Formula  Space group  Case  Method  Remark  Calculated band gap [eV]  expt.
InAl7N5AsP2  Pm  -  TM  -  0.00  -
Ti3Au  P4/mmm  -  SCAN  -  0.00  Ti3Au (A15, Pm-3n): band gap 0 eV (a metal, no gap)
SnSb2Te4  R-3m  -  LC-ωPBE  -  3.52  -
ScZnAlO4  Imma  cell parameters taken from ScZnGaO4  BEEF-vdW  -  3.12  -
MgZn2O3  Pmm2  -  HSE06  -  3.08  MgZn2O3 (alloy, P63mc): band gap 3.99 eV (film, optical transmission)
YTiB4  P6/mmm  -  HSE12  -  0.00  -
In2Ga2BNP4  Cm  -  HSE06  -  0.73  -
C4Te6  P21/c  -  HSE06+D3(BJ)  -  0.96  -
Zr2N  I41/amd  +4.5% isotropic strain within the (001) plane  HSEsol  -  0.00  -
ordered CrS1.5Se0.5  P3m1  external pressure of 6 GPa  r2SCAN  doubtful: the gap is so narrow that the bands may be crossed or inverted  0.05  -
AlHfIr2  Fm-3m  cell parameters taken from MgHfIr2  AM05+SOC  -  0.00  -
Zn3SeS2  Cc  -  PBEsol  -  1.75  -
ordered Mg0.6Cd0.4Se  R-3m  -  HSE06  -  1.61  -
AgAlSe2  P3m1  -1.5% biaxial strain in the (0001) plane  HSE06  -  1.81  unstrained AgAlSe2 (chalcopyrite, I-42d): band gap 2.55 eV
ordered Hg0.5Zn0.5Se0.75Te0.25  Cm  +1.2% isotropic strain within the (001) plane  r2SCAN  -  0.20  -
hexagonal CdSe  -  external pressure of 8 GPa  HSE06@PBE  -  1.69  CdSe (hexagonal, P63mc) at ambient pressure: band gap 1.75 eV
AlPO4  Cmmm  -  HSE06  -  5.47  AlPO4 (phase not stated): optical gap 8.1 eV
CaN6  Fddd  cell parameters taken from SrN6  B3LYP+SOC  -  4.92  -
CaMnSi2O6  R-3  uniaxial [11-20] strain of -3%  PBEsol  -  0.56  -
PdNiAgIn2  P3m1  -  HSE06  -  0.00  -
Al3Ga2N4P  Imm2  -  r2SCAN  -  0.36  -
Ti4CN3  P-3m1  -  HSE06  -  0.00  -
CsCaP  P4/nmm  -1% isotropic strain within the (001) plane  HSE06  -  2.45  -
GaP  Fm-3m  cell parameters taken from InP  SG4  -  0.00  unstrained GaP (phase not stated): band gap 2.26 eV (near room temperature)
Cu2NbAs2  P-3m1  -  r2SCAN+D3(BJ)+SOC  -  0.00  -
NaInS2  R3m  -  WC  -  1.79  NaInS2 (R-3m): band gap 2.3 eV
Hf2GeN4  I-42d  uniaxial [001] strain of +1.2%  LDA  -  1.48  -
ordered Ge0.1Si0.9  Imm2  -  HSE06  -  1.09  -
ordered Sc0.4In0.2Ga0.4N  I4mm  -  PBEsol  -  0.59  -
RbKSe  Pnma  -  PBEsol  -  1.96  -
CdZn2SeTe2  I-4m2  -  HSEsol  -  1.60  -
wurtzite AlAs  P63mc  +2.4% [0001] uniaxial strain, lateral dimensions fixed  HSE06  -  2.26  unstrained AlAs (zinc blende, F-43m): band gap 2.15 eV (300 K, indirect)